crystal; space group; system; theory; result; lab value
aluminum nitride; P4₂/mnm, no. 136; -; PBEsol on HSE06 bands+SOC; "electron mobility averaged over all directions at 300 K 1080 cm²/Vs; in-plane (basal) electron mobility at 300 K 1070 cm²/Vs; electron mobility parallel to c at 300 K 1099 cm²/Vs; directionally averaged hole mobility at 300 K 69.67 cm²/Vs; hole mobility perpendicular to the c axis at 300 K 87.14 cm²/Vs; out-of-plane (c-axis) hole mobility at 300 K 34.74 cm²/Vs"; "AlN (P63mc): electron mobility 426 cm²/(V s), hole mobility 14 cm²/(V s) (298 K); AlN (wurtzite, P63mc): hole mobility 14 cm²/(V s) (highest value), hole mobility 14 cm²/(V s) (300 K, intrinsic)"
CsRbKAt₃; C2/m, no. 12; -; PET-MAD-S 1.6 (machine-learned potential); "polycrystalline shear wave velocity 0.792 km/s; θD from the mean sound velocity 68.83 K"; -
Cu₃Sn; P6₃/mmc, no. 194; -1.5% biaxial strain parallel to (112̄0); DFT (PBEsol); average volume per atom 13.7 Å³/atom; unstrained Cu3Sn (Cmcm): volume 14.29 Å³/atom (293 K, diffraction)
Cu₅Sn; R32, no. 155; -; DFT (PBEsol); mean density of states in a window of roughly ±0.2 eV centred on EF 0.285 states/eV per atom; -
Cd₃HgZn₂Se₆; P3m1, no. 156; -; DFT (PBEsol); "lowest zone-center optical phonon frequency (negative if imaginary) 19.85 cm^-1; average lattice thermal conductivity at 300 K 2.103 W/(m·K); basal-plane (⊥ c) lattice thermal conductivity at T = 300 K 2.433 W/(m·K); isotropic average of the lattice thermal conductivity tensor at 300 K in the absence of isotopic disorder 2.130 W/(m·K)"; -
K₂TlInCl₈; I4̄, no. 82; -; sX-LDA; computed band gap 3.61 eV; -
Ba₂CuAl; R3m, no. 160; -; DFT (PBEsol); "mean density of states in a window of roughly ±0.2 eV centred on EF 0.827 states/eV per atom; average Fermi velocity 2.730 10⁵ m/s; G_VRH 4.95 GPa; polycrystalline Young's modulus (Hill) 13.07 GPa; elastic stiffness coefficient c11 26.62 GPa; elastic stiffness coefficient c12 8.93 GPa"; -
CaNb2O6; C2/m; -; DFT (PBEsol); formation energy -2.92 eV atom⁻¹; CaNb2O6 (Pbcn): formation enthalpy -2675.2 kJ/mol (298 K)